formula  space group  case  method  remark  result  experiment
Bi2RuVO6  P4/mmm  at 4 GPa  vdW-DF-C09  -  net moment 0.06 μB per atom  -
ordered Mg0.5Cd0.5Se  P3m1, #156  -  PBEsol  without LO-TO splitting  top optical phonon 271 cm⁻¹  -
Zr2Ti2VN5  R-3m, #166  -1.6% biaxial strain in the (0001) plane  PBE  -  volume 10.3 Å³ per atom  -
Ni3Ag3Sn2  P-4m2, #115  -  LDA  -  density of states within about 0.2 eV of the Fermi level 0.504 states/eV per atom  -
VSiCSn  Pmm2, #25  -  PBEsol  not the ground state; doubtful  density of states within about 0.2 eV of the Fermi level 0.786 states/eV per atom; mean Fermi velocity 2.274 10⁵ m/s  -
YAu2Cd  Fm-3m, #225  on the lattice of YAu2In  AM05  -  lowest optical phonon at the zone centre (negative if imaginary) 74.32 cm⁻¹  -
Hf4BNS2  P-3m1, #164  -  PBEsol  doubtful  density of states within about 0.2 eV of the Fermi level 0.118 states/eV per atom  -
CrNbS4  P-6m2  at 6 GPa  rVV10  doubtful; without LO-TO splitting  top optical phonon 450 cm⁻¹  -
ordered W0.5Mo0.5S2  P-3m1, #164  -3% biaxial strain in the (0001) plane  PBE+D3(BJ)  -  calculated smallest direct gap 1.913 eV  unstrained W0.5Mo0.5S2 (alloy, P63/mmc): smallest direct gap = 1.92 eV (80 K, reflectance)
GaSb2  Pa-3, #205  -  LDA  doubtful  density of states within about 0.4 eV of the Fermi level 0.585 states/eV per atom  -
MgZnO2  R-3m  -3% uniaxial strain along [0001]  CHGNet 0.3.0 (machine-learned potential)  -  energy relative to the unstrained cell 5.651 meV/atom; uniaxial stress, positive in tension -5.904 GPa  -
Cs2RbBiF6  Fm-3m, #225  -  PET-OMAD-S (machine-learned potential)  without LO-TO splitting  top optical phonon 455 cm⁻¹  -
HfSnSe4  P-3m1  at 6 GPa  PBE+D3(BJ)  -  change in volume -11.51 %  -
SbAsV2O8  P1, #1  -  PET-OMat-S (machine-learned potential)  without LO-TO splitting  top optical phonon 876 cm⁻¹  -
rutile-type iridium(IV) oxide  -  -  PBEsol  -  volume 10.6 Å³ per atom  volume = 10.68 Å³/atom (diffraction)
Hf2Zr2SnS10  P-3m1, #164  +1.5% biaxial strain in the (0001) plane, other dimensions held  PBE+D3(BJ)  -  hole mass (harmonic mean over directions) 0.701 m_e; energy relative to the unstrained cell 4.576 meV/atom; mean in-plane stress, positive in tension 2.384 GPa  -
RuGe  Pm-3m, #221  +1.2% uniaxial strain along [001]  PBEsol  without LO-TO splitting  top optical phonon 168 cm⁻¹  -
Na5LiSe6  P-62m, #189  -  SCAN  doubtful: the k-mesh, or the interpolation on it, may be too coarse  density of states within about 0.4 eV of the Fermi level 0.170 states/eV per atom  -
α-trisilicon tetranitride  P31c, #159  -  r2SCAN  -  mean electron mass 0.69 electron masses  Si3N4 (amorphous): electron mass = 0.5 m_e (film, approximate value)
BeZnTe2  P3m1  -  AM05  -  hole mass (harmonic mean over directions) 0.305 m_e  -
BaSrZr2O6  Pmm2  at 3 GPa  PBEsol  -  calculated smallest direct gap 3.471 eV  -
Zr4CoAu  I422, #97  -  PBE  -  volume 19.8 Å³ per atom  -
Th2FeS5  C2/c, #15  spins alternating (001) planes  HSE06  -  net moment 0.00 μB per atom  -
Cu4O3  I41/amd  +1.2% biaxial strain in the (001) plane  LDA  -  net moment 0.08 μB per atom  -
Sr3HfTi2O9  P4/mmm, #123  +1% biaxial strain in the (100) plane  PBEsol  -  mean electron mass 0.61 electron masses  -
NbW2MoSe8  Pmm2  +1.5% biaxial strain in the (010) plane  PBE  doubtful: the average over energy may be far from the value at the Fermi level itself, and can even change the other way  density of states within about 0.4 eV of the Fermi level 0.251 states/eV per atom  -
ScGe2SbTe5  P3m1  +2% biaxial strain in the (0001) plane  LDA  -  volume 28.2 Å³ per atom  -
ordered HfGe0.5Si0.5O4  Cmm2, #35  -  PBEsol  -  hole mass (harmonic mean over directions) 2.013 m_e  -
GaAl2P3  Cm, #8  -  PET-OMat-S+D3(BJ) (machine-learned potential)  -  energy of formation -0.52 eV per atom  -
Cu3Au-type Pt3Cd  -  -  r2SCAN  -  volume 16.1 Å³ per atom  -
zinc telluride (ZnTe)  P6_3mc, #186  -  PBE  -  volume 29.8 Å³ per atom  ZnTe (F-43m): volume = 28.22 Å³/atom (diffraction)
Sn5Ge3O8  P4mm  P4mm order with 17% unlike pairs  vdW-DF-cx  doubtful: it includes the strain energy of another functional's geometry  energy of formation -1.27 eV per atom  -